{"formula": "monoclinic ThCsS2F", "sg": "P21/m, no. 11", "case": "(010) facet, t_film = 8.4 Å", "xc": "r2SCAN", "calculated minimum direct band gap [eV]": 2.768}
{"formula": "Pb4S3Se", "sg": "Pmmn", "case": "(100) surface, 8.4 Å film", "xc": "HSE06", "calculated minimum direct band gap [eV]": 1.967}
{"formula": "Cu2GeSe3", "sg": "Cmc21", "case": "(010) surface, 10.1 Å film", "xc": "HISS", "calculated minimum direct band gap [eV]": 1.783, "experiment": "bulk Cu2GeSe3 (Imm2): band gap 0.78 eV"}
{"formula": "monoclinic Ni3Ca2O8", "sg": "C2/m, no. 12", "case": "(110) facet, t_film = 15.0 Å", "xc": "PBEsol", "calculated minimum direct band gap [eV]": 0.199}
{"formula": "rhombohedral BiAsSe3", "sg": "R3m, no. 160", "xc": "HISS", "calculated minimum direct band gap [eV]": 0.892}
{"formula": "trigonal trisodium bismuthide", "sg": "P-3c1, no. 165", "xc": "HSE06", "calculated minimum direct band gap [eV]": 0.186, "experiment": "Na3Bi (6-layer polytype, P63/mmc): band gap 0.07 eV (film, 3 layers, 4.5 K, scanning tunnelling spectroscopy)"}
{"formula": "rhombohedral Al2PSb", "sg": "R3m, no. 160", "case": "(11-20) facet, t_film = 4.1 Å", "xc": "HSE06", "calculated minimum direct band gap [eV]": 2.468}
{"formula": "orthorhombic barium zinc oxide", "sg": "Pna21, no. 33", "xc": "MS0", "calculated minimum direct band gap [eV]": 2.718}
{"formula": "monoclinic PtS2Cl2", "sg": "C2/m, no. 12", "case": "ultrathin sheet, 3 ML", "xc": "HSE06+D3", "calculated minimum direct band gap [eV]": 1.390}
{"formula": "rhombohedral SrBaPBr", "sg": "R3m, no. 160", "case": "(11-20) facet, t_film = 9.0 Å", "xc": "HSE06", "calculated minimum direct band gap [eV]": 1.800}
{"formula": "MgCd4O5", "sg": "I-4", "case": "(100) surface, 7.8 Å film", "xc": "HSE03", "calculated minimum direct band gap [eV]": 0.963}
{"formula": "orthorhombic TiSnAg2S4", "sg": "Pmn21, no. 31", "case": "(010) facet, t_film = 13.1 Å", "xc": "LDA", "calculated minimum direct band gap [eV]": 0.915}
{"formula": "monoclinic Bi3ScO6", "sg": "P21/c, no. 14", "case": "(010) facet, t_film = 12.3 Å", "xc": "HSE12s", "remark": "doubtful: the cell may not be fully relaxed", "calculated minimum direct band gap [eV]": 3.532}
{"formula": "Cd6SSe4Te", "sg": "C2", "case": "(100) surface, 12.9 Å film", "xc": "HSE06", "calculated minimum direct band gap [eV]": 2.020}
{"formula": "monoclinic Ga2HgSe2", "sg": "C2/m, no. 12", "case": "(010) facet, t_film = 9.3 Å", "xc": "HSE06", "calculated minimum direct band gap [eV]": 1.436}
{"formula": "SnSeTe", "sg": "Pnma", "case": "(010) surface, 6.0 Å film", "xc": "PBEsol", "calculated minimum direct band gap [eV]": 0.672}
{"formula": "rhombohedral tin sesquiselenide", "sg": "R-3c, no. 167", "case": "(10-11) facet, t_film = 5.8 Å", "xc": "N12-SX", "calculated minimum direct band gap [eV]": 1.270}
{"formula": "Sr2RuH6", "sg": "Fm-3m", "case": "(110) surface, 5.3 Å film", "xc": "HISS", "calculated minimum direct band gap [eV]": 3.623}
{"formula": "HgSe", "sg": "Pmmn", "xc": "HSEsol", "calculated minimum direct band gap [eV]": 0.301, "experiment": "HgSe (F-43m): band gap 0.0 eV (zero-gap material)"}
{"formula": "half-Heusler HfPtPb", "sg": "F-43m", "case": "(110) surface, 4.5 Å film", "xc": "TASK", "calculated minimum direct band gap [eV]": 0.547}
{"formula": "tetragonal Cd5S4Se", "sg": "I-4, no. 82", "case": "(100) facet, t_film = 4.6 Å", "xc": "HSE06", "calculated minimum direct band gap [eV]": 2.688}
{"formula": "hexagonal BeLiAs", "sg": "P63mc, no. 186", "xc": "PBEsol", "calculated minimum direct band gap [eV]": 1.709}
{"formula": "CsClF", "sg": "I4/mmm", "case": "(110) surface, 12.0 Å film", "xc": "r2SCAN", "calculated minimum direct band gap [eV]": 3.470}
{"formula": "RbTlS", "sg": "P3m1", "case": "(11-20) surface, 8.6 Å film", "xc": "HISS", "calculated minimum direct band gap [eV]": 2.553}
{"formula": "Na5H4F", "sg": "C2/m", "case": "(110) surface, 9.5 Å film", "xc": "HSE06", "calculated minimum direct band gap [eV]": 3.726}
{"formula": "monoclinic Zn6S5Se", "sg": "C2, no. 5", "case": "(100) facet, t_film = 5.7 Å", "xc": "PBEsol", "calculated minimum direct band gap [eV]": 2.140}
{"formula": "monoclinic GaInTe3", "sg": "P21/c, no. 14", "case": "(001) facet, t_film = 11.0 Å", "xc": "HSE06", "calculated minimum direct band gap [eV]": 1.539}
{"formula": "orthorhombic germanium(IV) sulfide", "sg": "Fdd2, no. 43", "xc": "HISS", "calculated minimum direct band gap [eV]": 4.164}
{"formula": "orthorhombic Ag2GeSSe2", "sg": "Cmc21, no. 36", "case": "(100) facet, t_film = 12.1 Å", "xc": "HISS", "calculated minimum direct band gap [eV]": 2.112}
{"formula": "orthorhombic Bi2CdCa2", "sg": "Cmc21, no. 36", "xc": "HISS", "calculated minimum direct band gap [eV]": 0.639}
{"formula": "monoclinic Sn3GeSSe7", "sg": "Cm, no. 8", "case": "ultrathin sheet, thickness 1 layer", "xc": "HISS", "calculated minimum direct band gap [eV]": 1.512, "reciprocal of the direction-averaged inverse hole effective mass [m₀]": 0.330}
{"formula": "RbTlO", "sg": "C2/m", "xc": "HISS+SOC", "calculated minimum direct band gap [eV]": 2.823}